Calculated properties

r2SCAN+rVV10 predicts that Li3CeBi2 [P-3m1, #164] has a volume of 23.8 Å3/atom. Experimentally, it has a volume of 23.63 Å³/atom (200 K, diffraction).